Simulation summary

| Compound | Space group | Case | Theory | Result | experiment |
|---|---|---|---|---|---|
| BaRhIrSi2 | I-4m2 | - | GGA-PBEsol | volume 19.7 Å³/atom | - |
| chalcopyrite CuAlS2 | I-42d | - | MACE-MPA-0+D3(BJ) (machine-learned potential) | ΔHf -0.88 eV/atom | - |
| ZrRh5 | P2/m | - | HSEsol | theoretical energy band gap 0.00 eV | - |
| SrAgSb | P63/mmc | - | GGA-PBEsol | volume 27.5 Å³/atom | volume 27.93 Å³/atom (diffraction) |
| Al2AsSbO8 | Cmmm | - | MACE-MPA-0 (machine-learned potential) | ΔHf -2.17 eV/atom | - |
| MgCd2S3 | I-4m2 | +1.5% uniaxial strain along [001], other dimensions held | r²SCAN | theoretical direct gap Eg,dir 2.143 eV | - |
| GeSi5C5Sn | P3m1 | at 5 GPa | r²SCAN | relative volume change -2.737 % | - |
| YIrCoSi2 | I-4m2 | on the lattice of CaIrCoSi2 | r²SCAN | (ρλ)_c 12.05 10⁻¹⁶ Ω m² | - |